CaLa$_{2}$VO$_{6}$ (R$\bar{3}$) was studied in PBEsol+U, where its net spin moment equals 0.10 Bohr magnetons per atom.
Within HISS, Nd$_{2}$Ni$_{2}$Ga (Immm) is found to have a net spin moment of 1.20 Bohr magnetons per atom.
Within r²SCAN, CoRhFeGa (Pmmm) is found to have a net spin moment of 1.24 Bohr magnetons per atom.
MnCo$_{2}$FeN (P4/mmm) was studied in HSE, where its net spin moment equals 1.99 Bohr magnetons per atom.
Sc$_{3}$Mn$_{2}$Zn (P4/mmm) was studied in AM05, where its net spin moment equals 0.58 Bohr magnetons per atom.
BaOsRuO$_{6}$ (P312) was studied in LAK, where its net spin moment equals 0.00 Bohr magnetons per atom.
Within WC, Mn$_{2}$CoAl (F$\bar{4}$3m) (+0.5% uniaxial strain parallel to [001]) is found to have a net spin moment of 1.86 Bohr magnetons per atom. Measurements on unstrained Mn2CoAl (F-43m) find a saturation moment per atom of 0.5 μB (polycrystal, 5 K, SQUID magnetometry).
Within r²SCAN, V3Au2 (I4/mmm) (on the lattice of Ta3Au2) (remark: doubtful) is found to have a net spin moment of 0.32 Bohr magnetons per atom.
Ca2Co3Cu (R-3m) was studied in GGA-PBEsol, where its net spin moment equals 0.55 Bohr magnetons per atom.
Within AM05, rock-salt CrN (Fm$\bar{3}$m) is found to have a net spin moment of 1.20 Bohr magnetons per atom.
Within HSE06+D3(BJ), VWSe$_{3}$Te (P3m1) (lattice fixed to that of TaWSe$_{3}$Te) is found to have a net spin moment of 0.17 Bohr magnetons per atom.
Within BLYP, NiO (R$\bar{3}$m) is found to have a net spin moment of 0.00 Bohr magnetons per atom.
Within GGA-PBEsol, WCu$_{3}$ (Pm$\bar{3}$m) (lattice fixed to that of WRu$_{3}$) is found to have a net spin moment of 0.30 Bohr magnetons per atom.
Within optPBE-vdW, Mn$_{2}$CoIn (F$\bar{4}$3m) ((111)-plane biaxial strain: -0.5%) (remark: not the ground state) is found to have a net spin moment of 1.96 Bohr magnetons per atom. In experiments on unstrained Mn2CoIn (F-43m), the saturation moment per atom is 0.475 μB (polycrystal, 5 K, SQUID).
rock-salt CrC was studied in r²SCAN, where its net spin moment equals 0.94 Bohr magnetons per atom.
Ni3In (Pm-3m) (+2% uniaxial strain along [110], other dimensions held) was studied in DFT-LDA, where its net spin moment equals 0.15 Bohr magnetons per atom.
Li3CeBi2 (P-3m1, #164) (+1.5% biaxial strain in the (10-10) plane, other dimensions held) was studied in DFT-LDA, where its net spin moment equals 0.16 Bohr magnetons per atom.
Co$_{3}$Pd (Immm) was studied in GAM, where its net spin moment equals 1.50 Bohr magnetons per atom.
Within GGA-PBEsol, FePt$_{3}$ (P4/mmm) is found to have a net spin moment of 0.00 Bohr magnetons per atom. Experiment gives Fe0.25Pt0.75 (alloy, Fm-3m) a saturation moment per atom of 0.94 μB (4.2 K, magnetization).
Rh4Co (C2/m) was studied in PBEsol+SOC, where its net spin moment equals 0.37 Bohr magnetons per atom.
Within HSE, Cs$_{2}$MoOF$_{5}$ (I4mm) is found to have a net spin moment of 0.11 Bohr magnetons per atom.
NaTlFe$_{2}$O$_{4}$ (C2) was studied in r²SCAN (remark: doubtful: it relaxed to a cell whose proportions differ from the given one's by over 8%), where its net spin moment equals 0.00 Bohr magnetons per atom.
Fe2RuIn3 (P4/mmm) was studied in HSEsol (remark: doubtful: the cell isn't fully relaxed), where its net spin moment equals 0.98 Bohr magnetons per atom.
TiV$_{2}$Mn$_{3}$ (P4/mmm) was studied in PBEsol+SOC (remark: doubtful), where its net spin moment equals 0.13 Bohr magnetons per atom.